Benchmark for C4H6F4O2 (P21/c)

Volume. Calculations give 8.39 Å³/atom with r²SCAN+rVV10. In the lab it is 9.04 Å³/atom (200 K, diffraction).